compound, symmetry, case, expt., theory, remark, result
hexagonal gadolinium(III) chloride, -, "(0001) facet, film thickness 6.1 Å", -, revPBE, -, maximum site-projected spin moment 7.074 Bohr magnetons
rhombohedral cesium germanium tribromide, -, "substitutional aluminum on the germanium site, sublattice concentration 1/7", -, DFT-PBEsol, doubtful, net spin magnetization integrated over the cell 0.999 Bohr magnetons
HSi3, No. 164, "two-dimensional crystal, thickness 1 layer", -, HSEsol, -, computed smallest direct gap 2.096 eV
InO7Si2Y, No. 5, -, -, GW (G0W0@PBE), -, computed band gap Eg 5.85 eV
As2In6P3Sb, No. 1, "neutral phosphorus-on-arsenic antisite (site 2 of 2), pure-element reservoirs, 24-atom supercell", -, DFT-PBEsol, doubtful, energy of formation 0.04 eV
S2Se2SnZr, -, two-dimensional crystal, -, DFT-PBEsol, doubtful: it includes the strain energy of another functional's geometry, mixing enthalpy ΔH_mix with respect to ZrSnSe4 and ZrSnS4 in the same 2D structure 15.63 meV/atom
MoP, P-6m2, "(11-20) surface, 9.6 Å film", -, revPBE, -, electronic density of states near the Fermi level (within about 0.2 eV) 0.863 states/eV per atom
CsMn2P2, No. 139, -, "ordered moment 2.94 μB (for Mn, 3.5 K, neutron powder diffraction)", SCAN, -, electronic density of states near the Fermi level (within about 0.2 eV) 0.496 states/eV per atom; spin polarization near EF -39.52 %; maximum site-projected spin moment 2.237 Bohr magnetons
CdMoO6Te, No. 113, "two-dimensional crystal, N = 2 layers", "bulk CdMoO6Te (tetragonal, P-421m): band gap 3.59 eV", rVV10, -, computed smallest direct gap 3.213 eV
TiTaSi2, Immm, "Zr substituting for Ti, 1 in 8", -, MACE-MPA-0 (machine-learned potential), -, substitutional energy 0.11 eV
Ga2S3, R-3, "(11-20) surface, 6.2 Å film", -, DFT-r2SCAN, "doubtful: the cells may differ in a second way, such as a distortion that only some of them made, so their differences needn't come from the stated change", γ_surf 0.00 J/m2
FeB-type titanium monosilicide, -, "(001) facet, film thickness 5.0 Å", -, DFT-PBEsol, -, electronic density of states near the Fermi level (within about 0.2 eV) 1.222 states/eV per atom